Computed values

Calculations on monoclinic TaIrO4 (P2/c, No. 13) with HISS yield a calculated smallest direct gap of 3.087 eV.
Calculations on MgCo4Zn3 (P4/mmm) with optB86b-vdW yield a formation energy of 0.07 eV/atom.
With PBEsol, we obtain for orthorhombic CuTa9 (Cmmm, No. 65) (at 3 GPa) a density of states within about 0.2 eV of the Fermi level of 1.170 states/eV per atom.
With r2SCAN, we obtain for hexagonal In3FeZr2 (P6_3/mmc, No. 194) (remark: not the ground state; doubtful) a volume of 20.4 Å³/atom.
Calculations on monoclinic ordered TiSi0.5Ge0.5 (C2/m, No. 12) with WC yield a density of states within about 0.2 eV of the Fermi level of 0.564 states/eV per atom.
With GW (G0W0 from HSE06), we obtain for InGa2TeSe2 (P3m1) a calculated band gap of 1.25 eV.
With DSH, we obtain for α-MoO3 ((100) plane strained biaxially by +0.8%) a calculated band gap of 4.03 eV. In experiments on unstrained MoO3 (Pnma), the band gap is 2.9 eV (direct).
Calculations on tetragonal ZnAs2 (I4_122, No. 98) with PBEsol yield a calculated band gap of 0.30 eV. In the lab, ZnAs2 (P21/c) shows a band gap of 1.05 eV (a direct gap, at an unstated temperature, from exciton absorption spectra).
With HSE06, we obtain for hexagonal CoIrNb (P6_3/mmc, No. 194) an elastic constant C33 of 547.6 GPa, an elastic constant C44 of 127.1 GPa, a Poisson's ratio (Hill average) of 0.293, a longitudinal speed of sound in a polycrystal of 5.930 km/s, a transverse speed of sound in a polycrystal of 3.210 km/s and an elastic Debye temperature of 447.0 K.
Calculations on rhombohedral OsLiF6 (R-3, No. 148) with LC-ωPBE yield a calculated band gap of 9.50 eV.
With rev-vdW-DF2, we obtain for monoclinic PtSn2HfSe8 (P2/m, No. 10) a formation energy of -0.55 eV/atom.
Calculations on Au5AgSb (P4/mmm) (-3% biaxial strain in the (100) plane) with r2SCAN yield a lattice constant c of 8.007 Å, a density of 14.84 g/cm³, a mean distance to the nearest neighbour of 2.838 Å, a shortest distance from Sb to its first shell of neighbours of 2.805 Å, a longest distance from Sb to its first shell of neighbours of 2.865 Å and a strain normal to the (100) plane of 4.685 %.
With r2SCAN+D3(BJ), we obtain for DyIBr (P21/m) a volume of 36.3 Å³/atom.
With HSE06, we obtain for orthorhombic Al3CuPtNi (Pmm2, No. 25) a density of states within about 0.2 eV of the Fermi level of 0.272 states/eV per atom.
Calculations on orthorhombic ordered Cd0.2Zn0.8S0.6Te0.4 (Imm2, No. 44) with r2SCAN yield a hole mass (harmonic mean over directions) of 0.534 m_e.
With r2SCAN, we obtain for fcc Ar (Fm-3m, No. 225) a mean electron effective mass of 0.61 m_e. As measured, Ar (Fm-3m) has an electron mass of 0.5 m_e (solid, from Wannier series of Xe impurity, impurity exciton spectra).
With PBEsol, we obtain for MgCdZnHgTe4 (Pmm2) (remark: without LO-TO splitting) a highest zone-center phonon frequency of 273 cm-1.
Calculations on orthorhombic Bi2Se3 (Pnma, No. 62) ((001) plane strained biaxially by -1.5%) with GFN1-xTB (tight binding) (remark: doubtful: it relaxed to a cell whose proportions differ from the given one's by over 8%) yield a volume of 24.8 Å³/atom. In the lab, unstrained Bi2Se3 (Pnma) shows a volume of 28.11 Å³/atom (diffraction).
With LDA, we obtain for trigonal Al2Cu3Rh2Nb (P3m1, No. 156) a density of states within about 0.2 eV of the Fermi level of 0.491 states/eV per atom.
With HSEsol, we obtain for orthorhombic Sc2Se3 (Fddd, No. 70) (biaxially strained by +2% in the (001) plane, cell otherwise fixed) a calculated smallest direct gap of 1.502 eV. As measured, unstrained Sc2Se3 (Fddd) has a band gap of 2.13 eV.
With PBEsol, we obtain for trigonal CrNa3Cl6 (P-31c, No. 163) a largest spin moment on one atom of 2.624 μB.
Calculations on tetragonal Ga2Y6CN (P4/mmm, No. 123) with PBEsol yield a volume of 21.4 Å³/atom.
Calculations on rhombohedral Pb4GeS4Se (R3m, No. 160) with MACE-MPA-0 (machine-learned potential) yield a formation energy of -0.47 eV/atom.
With r2SCAN, we obtain for niggliite (SnPt) a formation energy of -0.61 eV/atom. Experimentally, it has a formation enthalpy of -117.2 kJ/mol (298 K, direct calorimetry).
Calculations on monoclinic ordered Al0.625Ga0.375Sb0.5As0.5 (Cm, No. 8) with HSE06 yield a formation energy of -0.21 eV/atom.
With PBEsol, we obtain for Zr4SnC2Sb (P-6m2) (at 6 GPa) a volume of 16.9 Å³/atom.
Calculations on hexagonal Cu2Ni5Ru (P-6m2, No. 187) (at 2.5 GPa) with r2SCAN yield a change in volume of -1.194 %.
With vdW-DF2, we obtain for rhombohedral ordered In0.6Al0.4P0.4Sb0.6 (R3m, No. 160) (remark: doubtful: it includes the strain energy of another functional's geometry) a formation energy of -0.19 eV/atom.
Calculations on hexagonal Al3NiNb2 (P6_3/mmc, No. 194) with PBEsol yield a calculated band gap of 0.00 eV.
With r2SCAN, we obtain for NbPdSi (Imma) a volume of 14.8 Å³/atom.
With HSE06, we obtain for trigonal NaKRbSb (P-3m1, No. 164) a bulk modulus of 14 GPa.
Calculations on Hf4N3 (R-3m) (+1.5% biaxial strain in the (0001) plane) with MACE-MPA-0 (machine-learned potential) yield an energy relative to the unstrained cell of 7.563 meV/atom and a mean in-plane stress, positive in tension of 6.006 GPa.